{"formula": "AlSeCl7", "sg": "P1", "case": "at 8 GPa", "xc": "rVV10", "lowest optical phonon at the zone centre (negative if imaginary) [cm⁻¹]": 73.57}
{"formula": "Sc4Sb3Se", "sg": "Cmmm", "xc": "PBEsol", "calculated band gap [eV]": 0.00}
{"formula": "CaAsPN4", "sg": "Cc", "xc": "BEEF-vdW", "calculated band gap [eV]": 2.81}
{"formula": "Y6CN2O3", "sg": "C2/m", "xc": "AM05", "density of states within about 0.4 eV of the Fermi level [states/eV per atom]": 0.203}
{"formula": "PtSr3O4", "sg": "I4/mmm", "case": "in the Ba3PtO4 lattice", "xc": "HSE06", "calculated smallest direct gap [eV]": 3.499}
{"formula": "ZnSrOTe", "sg": "P6_3mc", "case": "biaxial ε∥ = +1.5%, (10-10) plane", "xc": "MACE-MPA-0 (machine-learned potential)", "energy relative to the unstrained cell [meV/atom]": 2.429, "mean in-plane stress, positive in tension [GPa]": 1.049}
{"formula": "AlZnHf4N2", "sg": "P-6m2", "xc": "LDA", "density of states within about 0.2 eV of the Fermi level [states/eV per atom]": 0.305}
{"formula": "InScS2", "sg": "R-3m", "xc": "PET-MAD-S 1.6+D3(BJ) (machine-learned potential)", "shear modulus (Hill average) [GPa]": 29.20, "Young's modulus (Hill average) [GPa]": 74.02, "elastic constant C11 [GPa]": 96.97, "elastic constant C12 [GPa]": 23.97, "elastic constant C13 [GPa]": 31.85, "elastic constant C33 [GPa]": 110.6}
{"formula": "ZnCoHf", "sg": "Cmcm", "case": "uniaxially strained by +0.75% along [100]", "xc": "HSE12s+SOC", "volume [Å³/atom]": 15.6}
{"formula": "Hf2ZrSSe5", "sg": "Cm", "case": "+1% biaxial strain in the (001) plane", "xc": "HSE06+D3", "lattice constant a [Å]": 6.521, "lattice constant b [Å]": 11.29, "lattice constant c [Å]": 6.271, "density [g/cm³]": 6.297, "mean distance to the nearest neighbour [Å]": 2.611, "shortest distance from Hf to its first shell of neighbours [Å]": 2.535}
{"formula": "AlB2P3", "sg": "P3m1", "case": "uniaxially strained by +0.75% along [0001]", "xc": "r2SCAN", "lowest optical phonon at the zone centre (negative if imaginary) [cm⁻¹]": 125.9}
{"formula": "barium sulphate", "sg": "I4_1/amd", "xc": "SG4", "mean electron effective mass [m_e]": 0.53}
{"formula": "NdCsO2", "sg": "R-3m", "case": "at 2 GPa", "xc": "PBEsol", "volume [Å³/atom]": 18.7, "experiment": "NdCsO2 (P63/mmc) at ambient pressure: volume = 20.03 Å³/atom (diffraction)"}
{"formula": "MgLi", "sg": "P-6m2", "xc": "PBEsol", "density [g/cm³]": 1.234, "mean distance to the nearest neighbour [Å]": 3.092, "lattice constant a [Å]": 3.103, "lattice constant c [Å]": 5.041, "mean distance from the Mg site to its 12 nearest neighbours [Å]": 3.098}
{"formula": "AlHfC2", "sg": "P4/mmm", "case": "uniaxially strained by +1.2% along [001]", "xc": "MS0", "volume [Å³/atom]": 11.4}
{"formula": "NiPd2O4", "sg": "Cmmm", "xc": "GAM", "density of states within about 0.4 eV of the Fermi level [states/eV per atom]": 0.654}